Calculated properties

At the DFT (PBE) level, perovskite EuTiO3 (space group Pm-3m, cubic) shows a computed E_g of 0.0 eV.
At the DFT (PBE) level, LiZn (space group Pm-3m, cubic) shows a computed E_g of 0.0 eV.
According to DFT (PBE), YNbSe4 (space group P-4m2, tetragonal) has a computed E_g of 0.0 eV.
At the HSE06 hybrid DFT level, SnSi3O8 (space group Immm) shows a computed E_g of 5.7 eV.
According to GW (G₀W₀@PBE), fluorite ZrO2 has a computed E_g of 4.8 eV. Experiment gives it a band gap of 5.8 eV (cubic fluorite, indirect).
At the DFT (PBEsol) level, BaCaGa4O8 (space group Imm2) (+2% biaxial strain in the (001) plane) shows a computed E_g of 3.1 eV.
At the GW (G₀W₀@PBE) level, quartz (SiO2) (space group P3221, trigonal) (P = 16 GPa) shows a computed E_g of 9.7 eV. Measurements on SiO2 (quartz, P3121) at ambient pressure find a band gap of 9.0 eV (approximate).
According to DFT-LDA, ordered Rb0.5Li0.5TaO3 (space group Fm-3m, cubic) has a computed E_g of 2.1 eV.
At the HSE06@PBE level, Na2S (space group P63/mmc, hexagonal) (P = 2 GPa) shows a computed E_g of 2.8 eV.
At the PBEsol+D3(BJ) level, ordered Mg0.375Zn0.625S0.125Se0.875 (space group Pm, monoclinic) ((010) biaxial strain, ε = +3%) shows a computed E_g of 1.2 eV.
According to HSEsol, Cd2Sc2InGaO8 (space group C2/m) (-3% biaxial strain in the (010) plane) has a computed E_g of 3.2 eV.
At the DFT (PBE) level, MgZn2O3 (space group P3m1, trigonal) shows a computed E_g of 1.2 eV. When MgZn2O3 (alloy, P63mc) is measured, the band gap is 3.99 eV (film, optical transmission).
At the DFT (PBE) level, Pd2LiBi (space group Fm-3m, cubic) shows a computed E_g of 0.0 eV.
According to WC, Fe4Ni (space group Fmmm, orthorhombic) ((001) biaxial strain, ε = -2%) has a computed E_g of 0.0 eV.
According to optB88-vdW, TaV2ReS8 (space group P2/m) has a computed E_g of 0.0 eV.
At the WC level, Li2CuAs (space group Fm-3m, cubic) (using the Li2CuSb cell parameters) shows a computed E_g of 0.0 eV.
According to DFT (PBEsol), a two-dimensional crystal of GeBiSbTe4 has a computed E_g of 0.8 eV.
At the DFT-LDA level, InBN2 (space group P-6m2, hexagonal) (remark: doubtful: so small a gap may close between the k-points) shows a computed E_g of 0.1 eV.
At the vdW-DF level, ZrSn4S10 (space group P-3m1, trigonal) shows a computed E_g of 1.1 eV.
At the PBE0 level, Sb2S3 (space group Pnma, orthorhombic) (-1.5% [010] uniaxial strain) shows a computed E_g of 2.4 eV. As measured, unstrained Sb2S3 (stibnite, Pnma) has a band gap of 1.72 eV.
At the DFT (PBEsol) level, NiZn (space group R-3m, rhombohedral) (relaxed from C2/m) shows a computed E_g of 0.0 eV.
According to r2SCAN meta-GGA, TiSi2-type RuAl2 has a computed E_g of 0.2 eV. Experiment gives it a band gap of 0.3 eV (polycrystal, 95% dense, Arrhenius fit of resistivity above 500 K).
At the PBEsol+U level, MgZnO2 (space group P3m1) shows a computed E_g of 2.3 eV. Experiment gives MgZnO2 (alloy, P63mc) a band gap of 4.5 eV (film).
According to DFT-LDA, Li4RuCo3O8 (space group R-3m, rhombohedral) has a computed E_g of 0.0 eV.